DFT results

Calculations on Mg3As2 (space group Pn-3m, no. 224) (ε_biax = +2.4% in the (001) plane) with PBE0 yield a theoretical band gap of 1.82 eV. Experimentally, unstrained Mg3As2 (cubic, Ia-3) has a band gap of 2.6 eV.
Calculations on β-Sn3N4 (space group P63/m) with LAK yield a mean electron mass of 0.11 electron masses.
With r2SCAN, we obtain for InAlO3 (space group P63/mmc, no. 194) (under biaxial strain of +1.5% in the (0001) plane, other dimensions fixed) a hole mass (harmonic mean over directions) of 1.443 m_e, an energy relative to the unstrained cell of 6.518 meV/atom and a mean in-plane stress, positive in tension of 6.609 GPa.
Calculations on antifluorite Mg2Ge (space group Fm-3m, no. 225) with PET-OMat-S (machine-learned potential) yield an energy of formation of -0.27 eV per atom. When it is measured, the formation enthalpy is -27.53 kcal/mol (298 K).
With r2SCAN, we obtain for MnP-type NiSi (under an applied pressure of 8 GPa) a lattice constant a of 5.053 Å, a lattice constant b of 3.313 Å, a lattice constant c of 5.455 Å, a density of 6.312 g/cm³, a mean distance to the nearest neighbour of 2.242 Å and a shortest distance from Si to its first shell of neighbours of 2.242 Å. As measured, NiSi (Pnma) at ambient pressure has a density of 5.99 g/cm³. As measured, NiSi (Pnma) has a = 5.18, b = 3.34, c = 5.62 Å (diffraction, on the paper's own axes).
Calculations on MgZnO2 (space group R-3m, no. 166) with PBE yield a theoretical smallest direct gap of 2.716 eV. Experiment gives MgZnO2 (alloy, P63mc) a band gap of 4.5 eV (film).
Calculations on LaYCuS4 (space group I4mm) (at 15 GPa) with PBEsol yield a theoretical band gap of 0.00 eV.
With PBEsol, we obtain for In2TeS (space group Fmmm, no. 69) a lattice constant a of 6.879 Å, a lattice constant b of 11.35 Å, a lattice constant c of 11.50 Å, a density of 5.760 g/cm³ and a mean distance to the nearest neighbour of 2.810 Å.
With r2SCAN, we obtain for Co2Ni (space group Cm, no. 8) a lattice constant a of 9.105 Å, a lattice constant b of 2.457 Å, a lattice constant c of 5.884 Å, a density of 9.219 g/cm³, a mean distance to the nearest neighbour of 2.454 Å and a β of the conventional cell of 104.9 °.
With GW (G0W0 from PBE), we obtain for wurtzite AlAs (space group P63mc, no. 186) a theoretical band gap of 2.37 eV. Measurements on AlAs (F-43m) find a band gap of 2.16 eV (approximate).
With PET-OMat-S (machine-learned potential), we obtain for Cd2SSe (space group P3m1) a volume of 28.0 Å³ per atom.
With PBE, we obtain for Ge3Si3N8 (space group R3, no. 146) (ε_biax = +2.25% in the (0001) plane) a volume of 11.0 Å³ per atom.
With HSE06, we obtain for 4H-SiC (-1% strain applied along the [0001] axis) a theoretical band gap of 3.18 eV. As measured, unstrained SiC (4H, P63mc) has a band gap of 3.3 eV.
Calculations on Rb4VS4 (space group P-43m) (+2% biaxial strain in the (110) plane) with PBE yield a density of states within about 0.2 eV of the Fermi level of 0.584 states/eV per atom, a spin polarisation near the Fermi level of 100 %, a largest spin moment on one atom of 0.959 μB, an energy relative to the unstrained cell of 1.672 meV/atom and a mean in-plane stress, positive in tension of 0.411 GPa.
With GFN1-xTB (tight binding), we obtain for Sn2GeSi (space group Pmm2, no. 25) (-0.5% strain applied along the [001] axis) an energy relative to the unstrained cell of 0.072 meV/atom and a uniaxial stress, positive in tension of -0.206 GPa.
Calculations on MoTa3Co8 (space group P3m1, no. 156) with PBE (remark: doubtful: it includes the strain energy of another functional's geometry) yield an energy of formation of -0.12 eV per atom.
With WC, we obtain for W3MoO12 (space group P4, no. 75) (remark: doubtful: it includes the strain energy of another functional's geometry) an energy of formation of -2.14 eV per atom.
With PBE, we obtain for an isolated sheet of Ge2SSe (+1.2% equibiaxial in-plane strain) a lowest optical phonon at the zone centre (negative if imaginary) of 78.26 cm⁻¹.
With PET-OMat-S (machine-learned potential), we obtain for AgNiPI (space group R3m) a lowest optical phonon at the zone centre (negative if imaginary) of 21.52 cm⁻¹.
With GLLB-SC, we obtain for rocksalt BaS (space group Fm-3m, no. 225) a theoretical band gap of 4.55 eV. Experimentally, BaS (Fm-3m) has a band gap of 3.81 eV (NaCl structure, 2 K, indirect, X-Gamma).
With PBEsol, we obtain for Co15Al4 (space group P4/mmm, no. 123) (ε_biax = -2% in the (001) plane) a density of states within about 0.4 eV of the Fermi level of 1.450 states/eV per atom, a spin polarisation near the Fermi level of -65.65 %, a largest spin moment on one atom of 1.802 μB, an energy relative to the unstrained cell of 1.717 meV/atom and a mean in-plane stress, positive in tension of -1.358 GPa.
With PW91, we obtain for Zr3GeO8 (space group P-4m2, no. 115) (remark: doubtful: it includes the strain energy of another functional's geometry) an energy of formation of -2.99 eV per atom.
Calculations on V2NbC3 (space group P-3m1) with LDA yield a density of states at the Fermi level of 0.505 states/eV per atom.
With PBEsol, we obtain for CaMgW2S8 (space group I-4, no. 82) an energy of formation of -0.70 eV per atom.
With PBE, we obtain for In3GaN4 (space group Cm, no. 8) (ε_biax = -1.2% in the (001) plane) a longest distance from In to its first shell of neighbours of 2.218 Å and a strain normal to the (001) plane of 1.047 %.
Calculations on MoReSe4 (space group P-6m2, no. 187) with r2SCAN (remark: doubtful: it includes the strain energy of another functional's geometry) yield an energy of formation of -0.42 eV per atom.
Calculations on SnGe7 (space group P-43m) with r2SCAN yield a Vickers hardness (empirical estimate) of 7.210 GPa, a longitudinal speed of sound in a polycrystal of 4.908 km/s, a transverse speed of sound in a polycrystal of 2.987 km/s and an elastic Debye temperature of 339.1 K.
With PBEsol, we obtain for CaMn2Sb2 (space group P-3m1, no. 164) a volume of 24.0 Å³ per atom.
Calculations on HfWC2 (space group R-3m, no. 166) with PW91 yield a volume of 11.4 Å³ per atom.
With PBE, we obtain for CuInSe2 (space group P63/mmc) (remark: without LO-TO splitting) a top optical phonon of 310 cm⁻¹. Measurements on CuInSe2 (I-42d) find a highest zone-centre phonon of 212 cm⁻¹ (unpolarised far-infrared reflectivity).
Calculations on Co2PtNi (space group C2/m, no. 12) (ε_biax = +2.4% in the (001) plane) with MACE-MPA-0 (machine-learned potential) yield a volume of 12.7 Å³ per atom.
Calculations on WMn (space group Cmm2) with PET-OMat-S (machine-learned potential) yield an energy of formation of 0.12 eV per atom.